| Compound | Symmetry | System | experiment | Method | Remark | Result |
|---|---|---|---|---|---|---|
| orthorhombic NiYC2 | No. 38 | - | NiYC2 (Cm): Debye temperature 620 K (polycrystal, calorimetric, relaxation calorimetry) | r2SCAN0 | - | Debye temperature 632 K |
| cubic Al2Ca3Si3O12 | No. 230 | - | bulk modulus 166.9 GPa (grossular, 298 K, isothermal, Reuss, from equation of state) | revTPSS | - | bulk modulus 161 GPa |
| orthorhombic CdTmCsTe3 | No. 63 | - | - | LDA | - | formation energy -1.06 eV/atom |
| hexagonal Ti2CS | No. 194 | - | bulk modulus 191 GPa (powder, synchrotron X-ray diffraction in a diamond anvil cell to 47 GPa) | PBEsol, Reuss's bound at 300 K, on the crystal relaxed again in that | - | bulk modulus 188 GPa |
| cubic strontium germanate (SrGeO3) | No. 221 | - | - | r2SCAN0 | - | lattice constant a 3.772 Å |
| B2 ruthenium aluminide | No. 221 | - | - | r2SCAN | - | elastic constant C11 349 GPa; elastic constant C33 349 GPa |
| cubic Pt3Co | No. 221 | - | C11 297 GPa (L12 ordered (Cu3Au type), single crystal, 300 K, inelastic neutron scattering) | RPBE | - | isotropic shear modulus 85.0 GPa; isotropic Young's modulus 225 GPa; isotropic Poisson's ratio 0.324; elastic constant C11 299 GPa; elastic constant C12 171 GPa; elastic constant C13 171 GPa |
| alpha-bismuth tantalate | - | on the r2SCAN structure | BiTaO4 (phase not stated): band gap 2.7 eV | mTASK | - | calculated band gap 4.56 eV |
| cubic Rh3Ti | No. 221 | - | - | BLYP | - | formation energy -0.64 eV/atom |
| orthorhombic Fe4O5 | No. 63 | - | - | revTPSS | - | spin moment of Fe 3.53 μB; spin moment of O 0.18 μB |
| monoclinic Hg3Tl2S4 | No. 15 | - | - | HSE06 | - | lattice constant a 12.133 Å; lattice constant b 6.693 Å; lattice constant c 13.684 Å; cell angle β 111.22 degrees |
| orthorhombic chromium monoboride | - | - | volume 8.50 Å³/atom (diffraction) | HSE06+D3 | - | volume 8.1 Å³/atom |
| cubic Laves phase Pt2La | - | - | volume 19.43 Å³/atom (diffraction) | PET-OMat (a learned potential that was trained on PBE), at its own relaxed structure and not DFT's | - | volume 20.2 Å³/atom |
| InNbO4 | P2/c | - | a = 4.843, b = 5.771, c = 5.149 Å (powder X-ray diffraction at ambient conditions, on the paper's own axes) | vdW-DF3-opt2 | - | lattice constant a 4.864 Å; lattice constant b 5.821 Å; lattice constant c 5.168 Å; cell angle β 91.01 degrees |
| hexagonal Fe2BP3O12 | No. 176 | - | - | RPBE | - | calculated least direct gap 1.46 eV |
| monoclinic thallium gallium diselenide | No. 15 | - | a = 10.772, b = 10.771, c = 15.636 Å (monoclinic layered, literature crystal structure, on the paper's own axes) | PBE0 | - | lattice constant a 10.936 Å; lattice constant b 10.866 Å; lattice constant c 16.000 Å; cell angle β 99.55 degrees |
| beta-potassium tetrahydroborate | - | - | a = 4.7, c = 6.598 Å (10 K, X-ray powder diffraction) | revPBE | - | lattice constant a 4.907 Å; lattice constant c 6.877 Å |
| bismutocolumbite (bismuth niobate) | - | - | a = 5.683, b = 11.717, c = 4.985 Å (diffraction, on the paper's own axes) | revPBE | - | lattice constant a 5.881 Å; lattice constant b 11.903 Å; lattice constant c 5.134 Å |
| palladium cobaltate delafossite | - | - | bulk modulus 224 GPa (delafossite, 3rd-order Birch-Murnaghan fit, high-pressure XRD) | PET-OMAD, Reuss's bound at 300 K, on a structure that the potential relaxed and DFT didn't | - | bulk modulus 209 GPa |
| CsSnI3 | Pnma | - | volume 43.59 Å³/atom (300 K, diffraction) | PBE0 | it relaxed far from the starting structure | volume 47.7 Å³/atom |
| trigonal cesium antimony bromide (Cs3Sb2Br9) | No. 164 | - | volume 37.80 Å³/atom (diffraction) | MS2 | - | volume 38.7 Å³/atom |
| double perovskite tricalcium tungstate | - | - | formation enthalpy -2933 kJ/mol (298 K) | revPBE | - | formation energy -2.65 eV/atom |
| cubic calcium hexaboride (CaB6) | No. 221 | - | a = 4.151 Å | vdW-DF3-opt2 | - | lattice constant a 4.126 Å |
| tetragonal InCsCl3 | No. 87 | - | - | LDA | - | lattice constant a 16.452 Å; lattice constant c 10.726 Å |